Simulation summary

Compound  Symmetry  System  Functional  Remark  Result  experiment
tetragonal Ag2HgSnS4  I-42m, #121  uniaxially strained by +0.5% along [001]  HISS  -  theoretical Eg^dir 1.551 eV; E_strain 0.065 meV per atom; stress along the uniaxial loading direction (positive for tension) 0.171 GPa  unstrained Ag2HgSnS4 (wurtzite-stannite, Pmn21): band gap 1.32 eV
tetragonal Pt5GaP  P4/mmm, #123  uniaxially strained by -4.5% along [110]  HSEsol  -  theoretical electronic band gap 0.00 eV  -
monoclinic SrZn2Ge2  C2/m, #12  -  r2SCAN  doubtful  resistivity ρ at 300 K 59.0 μΩ-cm  SrZn2Ge2 (I4/mmm): resistivity 53.6 μΩ cm (single crystal, in the basal plane, 295 K, four-probe)
orthorhombic Ta2ZrN3  Ima2, #46  -  HSE06  -  theoretical electronic band gap 0.00 eV  -
monoclinic P2Se  P21/m, #11  under biaxial strain of -0.75% in the (001) plane  r2SCAN+D3(BJ)  without LO-TO splitting  ω_max(Γ) 467 cm-1  -
orthorhombic BaSrMg2SeS3  Pmm2, #25  -  PET-OMat-S (machine-learned potential)  -  cell volume per atom 25.7 Å^3/atom  -
tetragonal LaPtGe3  I4mm, #107  -  PBEsol  without LO-TO splitting  ω_max(Γ) 238 cm-1  -
tetragonal ZnGa2SiN4  I-42m, #121  -  GW (G0W0 from r2SCAN)  -  theoretical electronic band gap 4.19 eV  -
tetragonal Mo4C  I41/amd, #141  -  r2SCAN  -  heat of formation 0.26 eV/atom  -
orthorhombic Ir2CrGaO8  Immm, #71  -  HSE06  doubtful  max. atomic spin moment ms 2.715 μ_B  -
monoclinic PbTiO3 (lead(II) titanate)  P21/m, #11  -  r2SCAN  -  cell volume per atom 15.3 Å^3/atom  PbTiO3 (P4mm): volume 12.68 Å³/atom (298 K, diffraction)
trigonal Zn6SSe2Te3  P3m1, #156  -  r2SCAN  -  direction-averaged hole mass mh (harmonic mean) 0.316 mₑ  -